Crystal	Space group	System	Theory	Remark	Highest zone-center phonon [cm⁻¹]	expt.
SnSi3C2Ge2	Pmm2, orthorhombic	-	MACE-MPA-0 (machine-learned potential)	doubtful: it relaxed to a cell whose proportions differ from the given one's by over 8%; without LO-TO splitting	581	-
alpha-LiAlO2	R-3m	+0.5% biaxial strain in the (0001) plane	rigid-ion Morse (force field)	without LO-TO splitting	843	-
gamma-titanium aluminide	P4/mmm, tetragonal	+2.4% biaxial strain in the (100) plane, other dimensions held	MEAM (force field)	without LO-TO splitting	345	-
MgHgBe3S5	R3m	-	PET-OMat-S (machine-learned potential)	without LO-TO splitting	630	-
CdZnSiO4	Imma	-	MACE-MPA-0 (machine-learned potential)	without LO-TO splitting	677	-
calcium nitride fluoride	P-3m1, trigonal	-	DFT-PBEsol	without LO-TO splitting	521	-
In3GaAs4	P-43m	on the lattice of In3GaP4	PBE+D3	without LO-TO splitting	258	-
wurtzite InN	P63mc	-	DFT-PBEsol	without LO-TO splitting	562	InN (F-43m): highest zone-centre phonon 457 cm⁻¹ (film, Raman scattering)
K2ClBr	R-3m, rhombohedral	-3% biaxial strain in the (0001) plane, other dimensions held	MACE-MPA-0+D3(BJ) (machine-learned potential)	without LO-TO splitting	163	-
SrNi2As2	I4/mmm	+3% biaxial strain in the (001) plane	DFT-r2SCAN	without LO-TO splitting	216	-
Cd6SSe3Te2	P3m1, trigonal	-	DFT-PBEsol	without LO-TO splitting	205	-
CdZrN2	R-3m, rhombohedral	on the lattice of SrZrN2	DFT-PBE	without LO-TO splitting	496	-
MgZnO2	R3m, rhombohedral	-1.2% biaxial strain in the (0001) plane	r²SCAN+D3(BJ)-ATM	without LO-TO splitting	571	-
CdSiN2	P3m1	on the lattice of ZnSiN2	PET-OMAD-S (machine-learned potential)	without LO-TO splitting	1257	-
WMoSe4	-	sheet, +1.5% uniaxial strain in its plane, at right angles to a shortest lattice vector	Stillinger-Weber (force field)	without LO-TO splitting	392	-
TiAl2	Cmmm	-3.6% biaxial strain in the (001) plane	EAM (force field)	without LO-TO splitting	407	-
In2GaAs2Sb	P-3m1, trigonal	-2.4% biaxial strain in the (0001) plane	DFT-r2SCAN	without LO-TO splitting	151	-
InGaS2	P-6m2, hexagonal	-	PBE+D4	without LO-TO splitting	329	-
PbAl2HfO6	I-42m, tetragonal	-	MACE-MPA-0 (machine-learned potential)	without LO-TO splitting	710	-
Zr4CoAg	I422, tetragonal	-	MACE-MPA-0 (machine-learned potential)	without LO-TO splitting	208	-
HfSnO4	Cmmm	-0.75% biaxial strain in the (001) plane	DFT-PBEsol	without LO-TO splitting	775	-
BaGeSi	R3m, rhombohedral	-	PET-OMAD-S (machine-learned potential)	without LO-TO splitting	291	-
MnP-type NiSi	Pnma	+2.4% uniaxial strain along [001], other dimensions held	GFN1-xTB (tight binding)	doubtful: it relaxed to a cell whose proportions differ from the given one's by over 8%; without LO-TO splitting	286	NiSi (Pnma): highest zone-centre phonon 398 cm⁻¹ (film, Raman scattering at room temperature)
AuInSn	F-43m	-	DFT-PBEsol	without LO-TO splitting	115	-